Computed values

## cubic LiHfRhPb in F-43m, cubic
r2SCAN meta-GGA results
calculated band gap: 1.3 eV

## MgHfNiZn in F-43m
HSE06 hybrid DFT results
calculated band gap: 0.0 eV

## Zn2GeO4 in Imma, on the lattice of Zn2SiO4
r2SCANh results
calculated band gap: 2.9 eV
experiment: unstrained Zn2GeO4 (R-3): band gap = 4.4 eV (powder, diffuse reflectance)

## rhombohedral BSe in R-3m, rhombohedral, (0001)-plane biaxial strain: +1.6%, cell clamped out of plane
evGW0@r2SCAN results
remark: doubtful: a control may not isolate what it is meant to, or may not be quite as described
calculated band gap: 2.8 eV

## hexagonal BN, +1.2% shear deformation between [11-20] and [0001]
rVV10 results
calculated band gap: 4.1 eV
experiment: unstrained BN (hexagonal, P63/mmc): band gap = 6.0 eV

## ZnTl2Cl2 in I4/mmm, on the lattice of HgTl2Cl2
DFT (PBEsol) results
calculated band gap: 2.0 eV

## CsHg2GaSe4 in I222
DD-r2SCANH results
calculated band gap: 2.8 eV

## monoclinic Ag3BiSe4 in C2/m, monoclinic
HISS results
calculated band gap: 0.0 eV

## monoclinic GaAlBiSb in Cc, monoclinic, +3% shear deformation between [001] and [010]
HISS results
calculated band gap: 0.8 eV

## trigonal MoHgInF6 in P312, trigonal
HISS results
calculated band gap: 2.3 eV

## Mg2HgS3 in Cc
DFT (PBEsol) results
calculated band gap: 1.8 eV

## cinnabar (HgS) in P3221, -3% biaxial strain in the (10-10) plane
mTASK results
calculated band gap: 2.2 eV
experiment: unstrained HgS (P3121): band gap = 2.0 eV (red form)

## BaSrMgAs2 in Cmc21, at 2 GPa
r2SCAN meta-GGA results
calculated band gap: 1.2 eV

## tetragonal Ni5Cu in P4/mmm, tetragonal
HSE06 hybrid DFT results
calculated band gap: 0.0 eV

## trigonal K3Nb2BiO9 in P-3m1, trigonal
DFT (PBEsol) results
calculated band gap: 1.2 eV

## K2Lu4TaNbO12 in Cm
BEEF-vdW results
calculated band gap: 3.5 eV

## rhombohedral Al2PSb in R3m, rhombohedral, under 1 GPa
SOGGA11-X results
calculated band gap: 2.7 eV

## tetragonal La5LuIn2N2 in I4/mmm, tetragonal
r2SCAN+SOC results
calculated band gap: 0.0 eV

## trigonal TiSi2O6 in P-31m, trigonal
TM results
calculated band gap: 2.3 eV

## orthorhombic Ag2POF5 in Imm2, orthorhombic, in the Ag2AsOF5 lattice
GW (G₀W₀@r2SCAN) results
calculated band gap: 5.3 eV

## Te in P3121, +0.5% uniaxial strain along [0001]
mBJ results
calculated band gap: 0.7 eV
experiment: unstrained Te (P3121): band gap = 0.33 eV (0 K)

## CoGe2N2S2 in C2/m, at 2 GPa
r2SCAN+rVV10 results
remark: doubtful: a missing or small moment may come from starting with too little spin, or none
calculated band gap: 0.0 eV

## Ga2PN in Cm
HSE06 hybrid DFT results
calculated band gap: 0.7 eV

## orthorhombic K2PdPt2Te4 in Fmmm, orthorhombic
r2SCAN+rVV10+SOC results
calculated band gap: 0.3 eV